First-principles data

Compound, Symmetry, System, Functional, Remark, Result, experiment
PbP2O6, P2_1/c, "neutral H interstitial defect, simulation box of 72 atoms", HSE06, -, calculated widest gap near the Fermi level 4.683 eV; calculated gap between filled and empty levels 1.046 eV; net spin moment of the cell 1 μB; largest spin moment on one atom 0.241 μB, -
silver indium telluride (AgInTe2), I-42d, "Zn incorporated on the In sublattice, 1-in-8 replacement", HSE06, -, calculated widest gap near the Fermi level 0.997 eV; calculated gap between filled and empty levels 0.000 eV, undoped AgInTe2 (I-42d): band gap 1.04 eV
Ni2Mo3O8, P6_3mc, -, HSE06, -, calculated widest gap near the Fermi level 2.845 eV; calculated gap between filled and empty levels 2.845 eV; largest spin moment on one atom 1.746 μB, "band gap 1.7 eV (polar hexagonal A2Mo3O8 (kamiokite type), single crystal, optical transmittance), ordered moment 1.47 μB (hexagonal, polar honeycomb M2Mo3O8 type, single crystal, for Ni, 2 K, single-crystal neutron diffraction)"
beta-bismuth tantalate, -, "Ga incorporated on the Ta sublattice (site 1 of 2), 1-in-4 replacement", PBEsol, -, calculated widest gap near the Fermi level 2.359 eV; calculated gap between filled and empty levels 0.378 eV, "undoped BiTaO4 (P-1): band gap 2.77 eV (powder, UV-visible diffuse reflectance)"
Ga4Al3P7, I-4m2, "Si incorporated on the P sublattice (site 3 of 4), Si doping level: 14.3%", r2SCAN+D4, doubtful, calculated widest gap near the Fermi level 0.249 eV, -
H2FePO5, C2/c, -, LDA, not the ground state; doubtful, calculated widest gap near the Fermi level 0.281 eV, -
zinc gallate spinel, -, "Rh incorporated on the Zn sublattice, 1-in-4 replacement", r2SCAN+rVV10, -, calculated widest gap near the Fermi level 1.349 eV; calculated gap between filled and empty levels 1.349 eV, -
PtSi3As2, P1, "Ge substituting for Si (site 1 of 6), 1 in 18", HSE06, -, calculated widest gap near the Fermi level 0.760 eV; calculated gap between filled and empty levels 0.760 eV, -
InAl3P2As2, P1, "neutral P-on-Al antisite (site 3 of 3), 32-atom cell", HSE06, -, calculated widest gap near the Fermi level 0.813 eV; calculated gap between filled and empty levels 0.813 eV, -
In2Al4P3Sb3, P3m1, -, HSE06, -, calculated widest gap near the Fermi level 0.420 eV; calculated gap between filled and empty levels 0.420 eV, -
Cd3ZnS2Te2, Pmm2, "neutral vacant S site (next to 4 Cd), simulation box of 32 atoms", CAM-B3LYP, -, calculated widest gap near the Fermi level 4.186 eV; calculated gap between filled and empty levels 4.186 eV, -
CuSeO4, C2/c, "neutral Cu vacancy, 36-atom cell", DSH, doubtful, calculated widest gap near the Fermi level 3.438 eV, -
Cd6SSe2Te3, Pmm2, -, r²SCAN, -, calculated widest gap near the Fermi level 0.913 eV; calculated gap between filled and empty levels 0.913 eV, -
cadmium orthostannate (Cd2SnO4), Pbam, "Ge incorporated on the Sn sublattice, 1-in-4 replacement", HSE06, -, calculated widest gap near the Fermi level 2.140 eV; calculated gap between filled and empty levels 2.140 eV, -
Ba3MgFe2O9, P-3m1, -, MN12-SX, -, calculated widest gap near the Fermi level 1.508 eV; calculated gap between filled and empty levels 1.508 eV; largest spin moment on one atom 2.700 μB, -
InGa3Al2N6, Pmm2, "O incorporated on the N sublattice (site 4 of 4), O doping level: 4.17%", HSE06, -, calculated widest gap near the Fermi level 2.279 eV; calculated gap between filled and empty levels 0.000 eV, -